Crystal; Space group; Method; Magnetic moment [μB per atom]; experimental value
C14 ScFe2; P63/mmc; hybrid DFT (HSE06); 1.39; net moment 0.773 μB/atom (at 4 K, from magnetisation isotherms, on a powder)
tetragonal triuranium silicide; -; PBE+D3; 0.00; -